Simulation summary

## Mn3PtO [#115]
TPSS results
remark: doubtful
magnetic moment per atom: 0.00 μB per atom

## Ti4GeSi [#187]
PBE results
V/N: 15.5 Å³ per atom

## B3P2As [#119], -1% strain applied along the [100] axis
LDA results
V/N: 11.9 Å³ per atom

## Ta3SeI7 [#186], at 8 gigapascals
PBE+D3(BJ) results
remark: without LO-TO splitting
ω_max(Γ): 294 cm-1

## ZnPbCl6, two-dimensional (2D) nanosheet
PBEsol results
electron effective mass m*: 1.43 m₀

## Ba2NaReO6 [#225]
PBE results
V/N: 14.8 Å³ per atom
measured: volume 14.18 Å³/atom (diffraction)

## Mo3Cr3Si2 [#155], +1.5% strain applied along the [0001] axis
r2SCAN results
average DOS within approximately ±0.2 eV of the Fermi level: 0.592 states/eV per atom
strain-induced change in total energy: 3.074 meV/atom
axial stress under uniaxial loading (tensile positive): 5.047 GPa

## ReCoCuPb [F-43m]
MACE-MPA-0 (machine-learned potential) results
lowest zone-centre optic mode frequency (negative when imaginary): 41.76 cm-1

## Ti2WMoTe8 [#187], +1.6% strain applied along the [1-100] axis
rev-vdW-DF2 results
mean strain normal to the load axis: -0.425 %

## Ga3AlSb4 [Pm]
r2SCAN results
calculated band-gap energy: 0.50 eV

## WSeTe, two-dimensional (2D) nanosheet
PBEsol results
calculated direct gap Eg,dir: 1.440 eV

## CsCl-type PdAl
LDA results
elastic stiffness c44: 92.41 GPa
VRH Poisson's ratio: 0.359
polycrystalline P-wave velocity: 5.682 km s⁻¹
aggregate shear-wave velocity VS: 2.663 km s⁻¹
Debye temperature derived from elastic moduli: 372.6 K

## InPS4 [#82]
MACE-MPA-0 (machine-learned potential) results
V/N: 25.5 Å³ per atom
measured: volume 23.87 Å³/atom (diffraction)

## Ni2InSb [Pmn21], -1.5% uniaxial strain along [001]
r2SCAN results
calculated band-gap energy: 0.00 eV

## PbSi3C3Sn [#156], under biaxial strain of -0.8% in the (0001) plane
r2SCAN results
remark: doubtful: the k-mesh, or the interpolation on it, may be too coarse
average DOS within approximately ±0.2 eV of the Fermi level: 0.171 states/eV per atom

## magnesium germanium nitride [#14], under biaxial strain of -2% in the (010) plane
PBE results
electron effective mass m*: 0.24 m₀

## SnSSe, two-dimensional (2D) nanosheet
HSEsol results
remark: doubtful
CBM depth below vacuum: 5.33 eV

## NaMn2InTe4 [#121], +1.5% strain applied along the [110] axis
SevenNet-l3i5+D3(BJ) (machine-learned potential) results
strain-induced change in total energy: 0.483 meV/atom
axial stress under uniaxial loading (tensile positive): 0.311 GPa

## Al3P2As [#156], under biaxial strain of +1.5% in the (10-10) plane
PET-MAD-S 1.6 (machine-learned potential) results
remark: without LO-TO splitting
ω_max(Γ): 427 cm-1

## hexagonal gadolinia, +2.4% strain applied along the [0001] axis
r2SCAN results
magnetic moment per atom: 2.80 μB per atom

## face-centered cubic gold
RPBE results
average DOS within approximately ±0.2 eV of the Fermi level: 0.296 states/eV per atom
mean Fermi speed: 13.26 10⁵ m/s
GH: 16.68 GPa
Young's modulus (Voigt–Reuss–Hill average): 47.85 GPa
elastic stiffness c11: 135.0 GPa
elastic stiffness c12: 114.8 GPa
measured: shear modulus 27 GPa (polycrystal, pure, annealed), Young's modulus 80 GPa (fcc, 293 K), C11 189 GPa (fcc), C12 163.1 GPa (single crystal, 300 K, adiabatic)

## TiSi3Ge4 [#215]
PBEsol results
remark: doubtful: the gap is so narrow that the bands may be inverted
electron effective mass m*: 0.41 m₀

## bismuth tellurochloride, two-dimensional (2D) nanosheet
PBEsol results
remark: doubtful
CBM depth below vacuum: 4.09 eV

## Zr2Br3Cl5 [#1], under biaxial strain of -1% in the (001) plane
PET-MAD-S 1.6+D3(BJ) (machine-learned potential) results
strain-induced change in total energy: 0.581 meV/atom
average in-plane stress (σxx + σyy)/2 (tensile > 0): -0.317 GPa